Simulation summary

GGA-PBE run on Zr5CrSb2 (I4/mcm) finished: cell length a = 11.13 angstrom, cell parameter along the c axis = 5.552 angstrom
r2SCAN meta-GGA run on Na3Cl2Br (P-6m2), (0001) plane strained biaxially by +1.5% finished: volume = 24 Å³/atom
r2SCAN meta-GGA run on CdAl2 (P-3m1) finished: calculated band gap = 0.0 eV
MACE-MPA-0 (machine-learned potential) run on Sc2GaAlO6 (P-6m2) finished: volume = 11 Å³/atom
PBEsol+D3(BJ) run on CuI, sheet, +1.5% uniaxial strain in its plane, at right angles to a shortest lattice vector finished: calculated direct band gap = 2.072 eV
GGA-PBEsol run on RbAgCl2 (P-3m1) finished: crystallographic density Dx = 4.185 g/cm3, average nearest-neighbor distance = 2.879 angstrom, cell length a = 4.119 angstrom, cell parameter along the c axis = 7.137 angstrom, mean Cl-site bond distance (CN = 3) = 2.771 angstrom
GGA-PBE run on CeP (Fm-3m) finished: maximum local spin moment = 0.387 μB [observed: ordered moment = 0.8 μB (for Ce, at a low temperature)]
GW (G0W0@PBE) run on tetragonal HfO2, P = 4 GPa finished: calculated direct band gap = 6.443 eV [observed: HfO2 (monoclinic, P21/c) at ambient pressure: smallest direct gap = 5.61 eV (powder, 300 K, diffuse reflectance)]
GGA-PBEsol run on LuScAl2O6 (I-42m) finished: enthalpy of formation = -3.2 eV/atom
revPBE run on Ta2NbN3 (P-6) finished: enthalpy of formation = -1.2 eV/atom
revPBE run on LiVO2 (R-3m) finished: calculated band gap = 0.0 eV
revTPSS run on CdSnMgO3 (Pmm2) finished: volume = 17 Å³/atom
PET-OMAD-S (machine-learned potential) run on Sc2In2AlN5 (R3m) finished: compression modulus = 192 GPa
GGA-PBEsol run on ReIrCu2N6 (R-3), P = 4 GPa finished: cell length a = 5.065 angstrom, cell parameter along the c axis = 13.43 angstrom, crystallographic density Dx = 9.841 g/cm3, average nearest-neighbor distance = 1.939 angstrom, shortest Re nearest-neighbour distance = 1.969 angstrom, longest Re–neighbour distance in the first coordination sphere = 1.969 angstrom
PET-MAD-S 1.6 (machine-learned potential) run on HfTi5C3N3 (Cm), +3.6% biaxial strain in the (100) plane finished: strain energy = 44.53 meV atom⁻¹, direction-averaged in-plane stress σip (positive for tension) = 17.60 GPa
GGA-PBEsol run on ordered Nb0.5Ta0.5C (R-3m) finished: density of states at the Fermi level = 0.342 states/eV per atom, mean carrier speed at the Fermi energy = 8.190 10⁵ m/s
GGA-PBEsol run on ScYSi2O7 (C2) finished: enthalpy of formation = -3.3 eV/atom
SevenNet-0 (machine-learned potential) run on Bi2ScAlO6 (P-6m2) finished: lowest ω_opt(Γ) (< 0 if imaginary) = 51.11 1/cm
GGA-PBEsol run on FeSi-type RuSi finished: crystallographic density Dx = 8.314 g/cm3, average nearest-neighbor distance = 2.380 angstrom, cell length a = 4.690 angstrom, mean Ru-site bond distance (CN = 4) = 2.404 angstrom [observed: density = 8.25 g/cm³ (FeSi type), a = 4.7 Å (cubic, T^4)]
PBE+D3(BJ) run on InAlS3 (Cm) finished: hole eff. mass (directional harmonic avg.) = 0.795 m_e
GFN1-xTB (tight binding) run on B4N3As (Pmm2), +0.5% biaxial strain in the (100) plane finished: strain energy = 0.850 meV atom⁻¹, direction-averaged in-plane stress σip (positive for tension) = 3.533 GPa
GGA-PBEsol run on ordered AlSb0.5As0.5 (P-4m2) finished: enthalpy of formation = -0.2 eV/atom
GGA-PBEsol run on Zn3SeTe2 (I-4m2), Imm2 order finished: relative energy E_rel (reference: I-4m2 ordering) = -0.019 meV atom⁻¹
GGA-PBEsol run on WNb2 (Fmmm), same cell size and shape as WMo2 finished: lowest ω_opt(Γ) (< 0 if imaginary) = 134.8 1/cm